Computed values

Task: estimate the PET-OMat-S (machine-learned potential) result for rhombohedral CrIr3Si4 (R3, rhombohedral) (remark: without LO-TO splitting).
Answer: highest zone-center phonon 442 cm⁻¹

Q: What does SevenNet-l3i5 (machine-learned potential) give for triclinic In2Ga2N3Sb (P1, triclinic) (remark: without LO-TO splitting)?
A: The highest zone-center phonon is 549 cm⁻¹.

Q: What does DFT-PBE give for orthorhombic Nb2O5 (diniobium pentoxide) (Cmmm, orthorhombic) (remark: doubtful; without LO-TO splitting)?
A: The highest zone-center phonon is 782 cm⁻¹.
In experiments on Nb2O5 (H, P2/m), the highest zone-centre phonon is 995 cm⁻¹ (298 K).

Task: estimate the MACE-MPA-0 (machine-learned potential) result for rock-salt HfN (Fm-3m) (at 20 GPa) (remark: without LO-TO splitting).
Answer: highest zone-center phonon 458 cm⁻¹

Q: What does DFT-PBEsol give for tetragonal TlAlBi2 (P4/mmm, tetragonal) (remark: without LO-TO splitting)?
A: The highest zone-center phonon is 102 cm⁻¹.

Task: estimate the DFT-PBE result for tetragonal Ba2SrSn3O9 (P4/mmm, tetragonal) (remark: without LO-TO splitting).
Answer: highest zone-center phonon 721 cm⁻¹

Q: What does PET-OMat-S (machine-learned potential) give for tetragonal CrMn2AlN (P4/mmm, tetragonal) (remark: without LO-TO splitting)?
A: The highest zone-center phonon is 665 cm⁻¹.

Task: estimate the DFT-PBEsol result for tetragonal HfZrGe2O8 (I-4m2, tetragonal) (-4.5% (001) biaxial strain, out-of-plane dimension fixed) (remark: without LO-TO splitting).
Answer: highest zone-center phonon 1014 cm⁻¹

Task: estimate the DFT-PBE result for cubic PbLi2Sn (Fm-3m, cubic) (shear strain of +3% between the [110] and [001] directions) (remark: without LO-TO splitting).
Answer: highest zone-center phonon 274 cm⁻¹

Task: estimate the PET-MAD-S 1.6 (machine-learned potential) result for tetragonal In2AsAlN4 (I-42m, tetragonal) (remark: without LO-TO splitting).
Answer: highest zone-center phonon 642 cm⁻¹

Q: What does PET-OMat-S+D3(BJ) (machine-learned potential) give for monoclinic AuScBr4 (C2/m, monoclinic) (remark: without LO-TO splitting)?
A: The highest zone-center phonon is 263 cm⁻¹.

Task: estimate the DFT-PBEsol result for rhombohedral Zr3N (R-3c, rhombohedral) ((0001)-plane biaxial strain: -2.25%) (remark: without LO-TO splitting).
Answer: highest zone-center phonon 528 cm⁻¹

Q: What does MACE-MPA-0 (machine-learned potential) give for orthorhombic Ti2NiAl3 (Pmm2, orthorhombic) (remark: without LO-TO splitting)?
A: The highest zone-center phonon is 348 cm⁻¹.

Task: estimate the DFT (r2SCAN) result for rhombohedral Li2HCl (R-3m, rhombohedral) (under uniaxial strain of +3% in the [1-100] direction) (remark: without LO-TO splitting).
Answer: highest zone-center phonon 771 cm⁻¹

Q: What does DFT-PBEsol give for tetragonal PbZrO3 (lead(II) zirconate) (P4mm, tetragonal) (remark: without LO-TO splitting)?
A: The highest zone-center phonon is 554 cm⁻¹.

Q: What does PET-MAD-S 1.6+D3(BJ) (machine-learned potential) give for hexagonal gallium monosulfide ((0001)-plane biaxial strain: +3%) (remark: without LO-TO splitting)?
A: The highest zone-center phonon is 348 cm⁻¹.
In the lab, unstrained GaS (β, P63/mmc) shows a highest zone-centre phonon of 360.6 cm⁻¹ (single crystal, 298 K, A1g, highest Raman-active mode, Raman scattering).

Task: estimate the GFN1-xTB (tight binding) result for InAs (indium monoarsenide) ((111)-plane biaxial strain: -1.2%) (remark: without LO-TO splitting).
Answer: highest zone-center phonon 233 cm⁻¹
In experiments on unstrained InAs (F-43m), the highest zone-centre phonon is 215 cm⁻¹ (polycrystal, far-infrared reflectivity).

Task: estimate the rev-vdW-DF2 result for orthorhombic InSn (Cmme, orthorhombic) (at p = 1 GPa) (remark: without LO-TO splitting).
Answer: highest zone-center phonon 91 cm⁻¹

Q: What does DFT-PBEsol give for chalcopyrite silver selenogallate ((001)-plane biaxial strain: -3.6%) (remark: without LO-TO splitting)?
A: The highest zone-center phonon is 246 cm⁻¹.
As measured, unstrained AgGaSe2 (I-42d) has a highest zone-centre phonon of 252 cm⁻¹ (by infrared spectroscopy).

Task: estimate the DFT (LDA) result for a 2D sheet of HfSe2 (hafnium(IV) selenide) (+1.6% in-plane uniaxial strain perpendicular to the shortest lattice vector) (remark: without LO-TO splitting).
Answer: highest zone-center phonon 225 cm⁻¹

Task: estimate the DFT-PBE result for trigonal Cu2ScGaO4 (P-3m1, trigonal) (remark: without LO-TO splitting).
Answer: highest zone-center phonon 719 cm⁻¹

Q: What does PW91 give for orthorhombic InGaPSb (Pmm2, orthorhombic) (remark: without LO-TO splitting)?
A: The highest zone-center phonon is 290 cm⁻¹.

Task: estimate the PBE+D3(BJ) result for hexagonal SnO2 (tin(IV) oxide) (P63mc, hexagonal) ((0001)-plane biaxial strain: +4.5%) (remark: without LO-TO splitting).
Answer: highest zone-center phonon 489 cm⁻¹
When unstrained SnO2 (rutile, P42/mnm) is measured, the highest zone-centre phonon is 776 cm⁻¹ (B2g Raman).

Q: What does MACE-MPA-0 (machine-learned potential) give for rhombohedral ScIn3O6 (R3, rhombohedral) (remark: without LO-TO splitting)?
A: The highest zone-center phonon is 584 cm⁻¹.

Q: What does PET-OMAD-S+D3(BJ) (machine-learned potential) give for trigonal MgCdPI (P3m1, trigonal) ((0001)-plane biaxial strain: +0.5%) (remark: without LO-TO splitting)?
A: The highest zone-center phonon is 399 cm⁻¹.

Q: What does DFT-PBEsol give for antifluorite dimagnesium plumbide ((001)-plane biaxial strain: +0.75%) (remark: without LO-TO splitting)?
A: The highest zone-center phonon is 222 cm⁻¹.

Q: What does MACE-MPA-0 (machine-learned potential) give for tetragonal BaHfS3 (barium hafnium sulfide) (I4/mcm, tetragonal) (remark: without LO-TO splitting)?
A: The highest zone-center phonon is 411 cm⁻¹.

Task: estimate the SevenNet-0 (machine-learned potential) result for Ca2ZnO3 (P-6m2) (remark: without LO-TO splitting).
Answer: highest zone-center phonon 540 cm⁻¹

Task: estimate the DFT-PBE result for hexagonal ordered Ta0.5Nb0.5N (P-6, hexagonal) (remark: without LO-TO splitting).
Answer: highest zone-center phonon 668 cm⁻¹

Q: What does DFT-PBEsol give for tetragonal RhPtAl2 (P4/mmm, tetragonal) ((001)-plane biaxial strain: -0.75%) (remark: without LO-TO splitting)?
A: The highest zone-center phonon is 391 cm⁻¹.

Q: What does MACE-MPA-0 (machine-learned potential) give for orthorhombic Ca2IrO4 (Cmce, orthorhombic) (remark: without LO-TO splitting)?
A: The highest zone-center phonon is 664 cm⁻¹.

Q: What does PBEsol+D3 give for half-Heusler lithium zinc arsenide (remark: without LO-TO splitting)?
A: The highest zone-center phonon is 354 cm⁻¹.